Calculated properties

HSE predicts that Yb$_{2}$HfO$_{4}$ (#55) has a highest zone-centre vibrational wavenumber from HSE06, excluding the LO shift of 631 cm^-1, an integrated molar absorption coefficient of the strongest IR line at the HSE06 level of 1769 km/mol per formula unit, a ΣI_IR/V (all modes, HSE06) of 54.38 km/mol per Å³, a HSE06 intensity of the strongest IR band as a share of the total IR intensity of 34 % and a position of the strongest IR peak (HSE06) of 264 cm^-1.
HSE gives rhombohedral MoBO3 (R-3c, rhombohedral) a total magnetic moment per atom of 0.00 Bohr magnetons per atom.
r²SCAN predicts that LuSc$_{2}$N$_{2}$ (#164) has a phonon-limited resistivity at 300 K along the most conductive direction (r2SCAN) of 14.74 μΩ-cm, a ratio of the largest to the smallest principal resistivity calculated with r2SCAN of 5.65, a phonon contribution to the electrical resistivity at 77 K (Ziman formula) of 1.34 μΩ-cm, a phonon-limited temperature coefficient of resistivity α (r2SCAN, 300 K) of 0.456 % per K, a Drude momentum relaxation time at T = 300 K calculated with r²SCAN of 21.5 fs and a Drude plasma frequency calculated with r2SCAN of 3.35 eV.
Experimentally, CaSi2B2O8 (danburite, Pnma) has a shear modulus of 64.2 GPa (single crystal, 298 K, isotropic average). r²SCAN gives CaSi$_{2}$B$_{2}$O$_{8}$ (#147) a shear modulus of elasticity of 69 GPa and an E-modulus of 175 GPa.
r²SCAN gives the Y$_{4}$ZrRu$_{2}$N (11-1) surface (#15) an E$_{vac}$ − E$_{F}$ of 3.41 eV.
Boltzmann equation in r2SCAN, with W's mass set to 27 predicts that Al$_{6}$WO$_{12}$ (#148) (temperature: 300, mass of: W, mass: 27.0) has a κ$_{l}$,avg (300 K, BTE, r2SCAN, mass of one element modified) of 9.13 W m-1 K-1, a r2SCAN Boltzmann-transport lattice thermal conductivity κ$_{l}$ along the best-conducting direction at 300 K after mass substitution on one element of 10.01 W m-1 K-1, a lattice thermal conductivity along the least conductive direction at 300 K (BTE, r2SCAN, one element's atomic mass modified) of 8.69 W m-1 K-1, a κ$_{L}$,max/κ$_{L}$,min at 300 K (r²SCAN, BTE, mass of one element modified) of 1.15, a mean phonon thermal conductivity of the isotopically pure crystal at 300 K from the Boltzmann transport equation in r2SCAN, with the mass of one element altered of 9.14 W m-1 K-1 and a mean fractional linewidth ⟨Γ/ω⟩ at T = 300 K from the phonon BTE (r2SCAN, one element assigned a different mass) of 2.19 %.
r2SCAN+rVV10 gives RbCuSe (#194) a bulk elastic modulus of 41 GPa.
r2SCAN+DMFT at 600 K with no U on the anions, paramagnetic, at long wavelengths predicts that Cu$_{3}$CrS$_{3}$ (#148) (double counting: following, bands: r2scan, kelvin: 600, wavelength: 633) has a n(ω→0) from DMFT of 3.84.
r²SCAN gives Ru$_{2}$FeSi (#225) a ρ of 9.38 g/cm3, an energy above the convex hull of competing phases of -75 meV atom⁻¹, an energy of cohesion of 5.94 eV per atom and an electronic DOS g(E$_{F}$) of 0.51 per eV per atom.
In the lab, Si3N4 (Fd-3m) shows a band gap of 4.85 eV (powder, soft X-ray emission and absorption). HSE predicts that cubic trisilicon tetranitride has a theoretical minimum direct energy gap of 4.81 eV.
HSE predicts that cadmium germanium nitride (CdGeN$_{2}$) (#122) has a total magnetic moment per atom of 0.00 Bohr magnetons per atom.
r²SCAN gives Y$_{3}$TaO$_{7}$ (#20) a ρ of 6.35 g/cm3, an energy above the convex hull of competing phases of -13 meV atom⁻¹ and an energy of cohesion of 7.35 eV per atom.
r2SCAN+rVV10 predicts that the Cs$_{2}$BaIr (021) surface (#63) has an E$_{vac}$ − E$_{F}$ of 1.96 eV.
r²SCAN predicts that HfZrCu (#107) (wavelength: 633, thickness: 10) has a CIE b* of -7, a chroma C* of 8, a solar absorptivity of a planar surface of 41 %, a visible light transmission (VLT) at 10 nm film thickness of 21 %, a spectral width of the hyperbolic region of 0.00 eV and a reflectivity difference ΔR between polarisations at λ = 633 nm of 11 points.
r2SCANh gives rhombohedral perovskite BiAlO$_{3}$ an average volume per atom of 11.1 Å3/atom.
r²SCAN gives SrSbO$_{3}$ (#14) a theoretical energy band gap of 1.47 eV.
As measured, CaTiO3 (Pnma) has a formation enthalpy of -1661 kJ/mol, or -3.442 eV/atom (298 K, Kubaschewski's thermochemical tables). r²SCAN predicts that calcium titanium oxide (CaTiO$_{3}$) (#161) has an enthalpy of formation of -3.44 eV per atom.
GGA-PBEsol gives ZrTa$_{2}$Nb$_{5}$ (#139) an enthalpy of formation of 0.05 eV per atom.
r²SCAN gives Pt3Al5Ge (P3m1) an average volume per atom of 17.1 Å3/atom.
r2SCAN+rVV10 with the gap of HSE06, with independent particles predicts that MgBe$_{7}$Te$_{8}$ (#198) has a largest principal refractive index in the long-wavelength limit of 2.57 and a Wemple–DiDomenico oscillator energy of 6.1 eV.
r2SCANh gives CaCu3O4 (Pm-3n) a theoretical minimum direct energy gap of 2.00 eV, a ρ of 5.77 g/cm3 and an energy above the convex hull of competing phases of -8 meV atom⁻¹.
r²SCAN gives SrCuBS$_{4}$ (#82) an enthalpy of formation of -0.88 eV per atom.
Boltzmann equation in PET-MAD, on a structure that the potential relaxed and DFT didn't predicts that LaY$_{3}$O$_{6}$ (#206) (temperature: 300) has a MLIP-BTE ⟨κ$_{lat}$⟩ at 300 K of 6.81 W m-1 K-1, a BTE-calculated κ$_{latt}$ in the direction of easiest heat flow at 300 K (ML interatomic potential) of 6.81 W m-1 K-1, a MLIP-BTE phonon thermal conductivity at 300 K, minimised over all directions of 6.81 W m-1 K-1, a κ$_{ph}$ anisotropy ratio (max/min, 300 K, MLFF + BTE) of 1.00, an average isotopically pure lattice thermal conductivity at 300 K (BTE, machine-learning potential) of 6.81 W m-1 K-1 and an avg. phonon linewidth/frequency (300 K, BTE, ML potential) of 1.78 %.
r2SCAN+U predicts that Pb$_{3}$Cu$_{8}$ZnO$_{8}$ (#3) has a total magnetic moment per atom of 0.00 Bohr magnetons per atom.